1. orthorhombic TiNiSi (Pnma): r2SCAN V/N 13.0 A^3/atom; vs observed: volume = 13.19 Å³/atom (diffraction)